Calculated properties

crystal	space group	case	experiment	theory	result
CoV2O4	I41/amd	-	CoV2O4 (cubic normal spinel, paramagnetic, Fd-3m): bulk modulus 178.5 GPa (powder, 295 K, synchrotron XRD in diamond anvil cell)	r2SCAN+U	compression modulus 187 GPa
VW₄Ge₂Si	I4/mcm	(411) face	-	PBEsol	surface energy 2.48 J/m2
Sr₂CoO₄	I4/mmm	(001) face	-	r2SCAN	molecular H₂ adsorption energy (DFT, r2SCAN) -0.09 eV
Ti₆TeS₁₄	R3̄	(0001) face	-	r2SCAN+rVV10	surface energy 0.11 J/m2
Li₂ZrO₃	Fddd	-	Li2ZrO3 (C2/c): smallest direct gap 5.5 eV (powder, UV-vis diffuse reflectance)	r2SCAN	computed Eg 4.52 eV
CsAgI₂	Pcca	-	-	HSE06	computed Eg 3.05 eV
GeOsSe	Pmn2₁	-	-	r2SCAN	magnetic moment 0.00 μ_B/atom
Na₇HgIn₉Se₁₈	P312	-	-	r2SCAN+rVV10	crystal density 5.56 g cm⁻³; energy above the convex hull of competing phases 15 meV/atom; E_coh per atom 3.23 eV atom⁻¹